Simulation summary

CaMg₃F₈ in Immm
functional: DFT (PBE)
volume: 12.6 Å³/atom

ordered NaZn₀.₅Hg₀.₅H₃ in Fm3̄m
functional: DFT (PBE)
volume: 11.4 Å³/atom

CoNiGeSi in Pmc21
functional: DFT (PBEsol)
volume: 12.2 Å³/atom

Cd₅HgS₃Te₂Se in Pm
functional: DFT (PBE)
volume: 30.0 Å³/atom

Cu3Au-type Pt₃Cd
functional: DFT (PBEsol)
volume: 15.8 Å³/atom

zinc germanium nitride (ZnGeN₂) in R3̄m
functional: DFT (PBEsol)
volume: 9.5 Å³/atom
experiment: ZnGeN2 (Pna21): volume 11.40 Å³/atom (diffraction)

Li₂AlGa₂As in P3m1
functional: DFT (PBEsol)
volume: 17.9 Å³/atom

GaS in P-6m2
functional: SevenNet-0+D3(BJ) (machine-learned potential)
volume: 21.4 Å³/atom
experiment: GaS (P63/mmc): volume 21.57 Å³/atom (diffraction)